trigonal Lu2 S2 Te1 in #164; PET-OMat-S (machine-learned potential); volume 25.3 Å^3/atom
Sr6LiMgIn4 in C2/m, -1.5% uniaxial strain along [100]; PET-OMAD-S (machine-learned potential); volume 32.6 Å^3/atom
rhombohedral Al4 Cd1 Sb4 Se1 in #160, -1.2% uniaxial strain parallel to [11-20]; r²SCAN; volume 29.2 Å^3/atom
tetragonal Ca2 Ge1 O4 in #139, 16 GPa; PET-MAD-S 1.6 (machine-learned potential); volume 10.7 Å^3/atom [measured: Ca2 Ge1 O4 (Pnma) at ambient pressure: volume 14.46 Å³/atom (295 K, diffraction)]
Mg3NbIr4 in I4/mmm; PBEsol; volume 14.9 Å^3/atom
trigonal Ba1 Ir1 O6 Pt1 in #149, (0001)-plane biaxial strain: +1%; MACE-MPA-0 (machine-learned potential); volume 16.1 Å^3/atom
trigonal Hg2 Mg1 Te3 in #164; PBEsol; volume 27.0 Å^3/atom
rhombohedral Bi4 Te3 in #166; PET-OMat-S+D3(BJ) (machine-learned potential); volume 33.9 Å^3/atom
orthorhombic Ni1 Pd1 Si1 Y2 in #44; PBEsol; volume 18.5 Å^3/atom
orthorhombic Pb2 Rh6 Sn1 Ti3 in #71; r²SCAN; volume 15.9 Å^3/atom
tetragonal Mn3 Ta5 in #123, +2.25% uniaxial strain parallel to [001]; r²SCAN; volume 15.4 Å^3/atom
tetragonal As4 Cd1 Cu1 Ge2 in #82; MACE-MPA-0 (machine-learned potential); volume 24.2 Å^3/atom